DFT results

Compound	Symmetry	System	Theory	Result	measured
Ti6O	P-31m	-1% uniaxial strain along [11-20]	DFT (PBEsol)	frequency of the lowest Γ-point optical mode (negative values denote imaginary frequencies) 143.3 cm-1	-
orthorhombic CO2	Pna2_1	-	DFT (PBEsol)	volume per atom 7.6 Å^3/atom	CO2 (Pa-3): volume = 14.82 Å³/atom (150 K, diffraction)
CaInN	P4/nmm	-	r2SCAN meta-GGA	DOS within ~0.2 eV of E_F 0.116 states/eV per atom	-
trigonal ordered Cd0.125Hg0.5Zn0.375S	P3m1	-	Stillinger-Weber (force field)	frequency of the lowest Γ-point optical mode (negative values denote imaginary frequencies) 23.83 cm-1	-
monoclinic ordered La2Se0.5S1.5Po	Cm	-	DFT (PBEsol)	E_form -1.90 eV per atom	-
NiSn4	I4/mmm	-2.4% biaxial strain in the (001) plane	MACE-MPA-0 (machine-learned potential)	energy difference ΔE with respect to the unstrained lattice 13.35 meV per atom; average in-plane stress (tensile positive) -3.879 GPa	-
tetragonal ordered Mg0.25Cd0.25Zn0.5S	I-42m	-	WC	orientationally averaged effective hole mass (harmonic average) 0.425 m0	-
Sr2AuP	Fm-3m	-	PET-OMat-S (machine-learned potential)	volume per atom 27.1 Å^3/atom	-